We ran HSEsol on Ta5W (P4/mmm) and found that its volume is 17.3 Å³/atom. We ran DFT-r2SCAN on TaAs (I41md) and found that its bulk modulus is 188 GPa. When C4 Mo1 Si1 W2 (P3m1, No. 156) is calculated with DFT-PBEsol, the density of states within about 0.2 eV of the Fermi level is 0.482 states/eV per atom, the shear modulus (Hill average) is 58.24 GPa, the Young's modulus (Hill average) is 161.9 GPa, the elastic constant C11 is 321.7 GPa, the elastic constant C12 is 181.8 GPa and the elastic constant C13 is 193.4 GPa. When YSbO4 (I41/a) is calculated with r2SCAN+D3(BJ) (remark: without LO-TO splitting), the top optical phonon is 739 cm-1. When Cl2 Nb1 Se2 (C2/m, No. 12) is calculated with r2SCAN+D3(BJ), the volume is 23.4 Å³/atom. Experimentally, Cl2 Nb1 Se2 (P-1) has a volume of 23.68 Å³/atom (diffraction). We ran DFT-r2SCAN on MgMnSn (P4/nmm) and found that its density is 5.215 g/cm³, its mean distance to the nearest neighbour is 2.816 Å, its lattice constant a is 4.298 Å, its lattice constant c is 6.826 Å and its mean distance from the Mg site to its 9 nearest neighbours is 3.044 Å. When titanium nitride (P6̄m2, No. 187) is calculated with HISS (remark: without LO-TO splitting), the top optical phonon is 513 cm-1. When Ag2 Au1 F6 K3 (C2/m, No. 12) is calculated with r2SCAN+D3(BJ)-ATM, the lowest optical phonon at the zone centre (negative if imaginary) is -27.69 cm⁻¹, the mean electronic relative permittivity is 2.611 and the long-wavelength refractive index (mean over directions) is 1.616. We ran DFT-HSE06 on Bi1 Ga1 Te2 (R3̄m, No. 166) and found that its onset of strong absorption (10 per μm) is 0.794 eV, its reflectance at 589 nm is 66.97 %, its refractive index at 589 nm is 3.680, its extinction coefficient at 589 nm is 4.760, its refractive index at 193 nm is 1.400 and its extinction coefficient at 193 nm is 1.357. We ran DFT-r2SCAN on At1 Cl2 Li3 (Imm2, No. 44) (-1.2% equibiaxial strain in (001)) (remark: without LO-TO splitting) and found that its top optical phonon is 381 cm-1. When C1 In1 Ti1 W1 (P6̄m2, No. 187) is calculated with DFT-PBEsol, the density of states within about 0.2 eV of the Fermi level is 0.482 states/eV per atom, the shear modulus (Hill average) is 106.7 GPa, the Young's modulus (Hill average) is 266.3 GPa, the elastic constant C11 is 322.8 GPa, the elastic constant C12 is 94.78 GPa and the elastic constant C13 is 111.5 GPa. We ran DFT-HSE06 on C2 Nb3 Ti1 (P3m1, No. 156) and found that its volume is 13.6 Å³/atom. When Os1 V1 (Pm3̄m, No. 221) is calculated with DFT-PBEsol (remark: without LO-TO splitting), the top optical phonon is 117 cm-1. We ran DFT-r2SCAN on Al2 O9 Sr3 Ti1 (P3̄m1, No. 164) and found that its lattice constant a is 5.419 Å, its lattice constant c is 6.647 Å, its density is 4.997 g/cm³, its mean distance to the nearest neighbour is 2.065 Å, its shortest distance from Al to its first shell of neighbours is 1.898 Å and its longest distance from Al to its first shell of neighbours is 1.904 Å. We ran DFT-HSE06 on Ag2 Ba1 La1 Zn2 (P3̄m1, No. 164) (remark: without LO-TO splitting) and found that its top optical phonon is 132 cm-1. When Ge1 Pt4 Si1 (Imma, No. 74) is calculated with DFT-PBEsol, the density is 16.01 g/cm³, the mean distance to the nearest neighbour is 2.372 Å, the lattice constant a is 5.380 Å, the lattice constant b is 5.387 Å, the lattice constant c is 12.61 Å and the mean distance from the Pt site to its first shell of neighbours is 2.709 Å.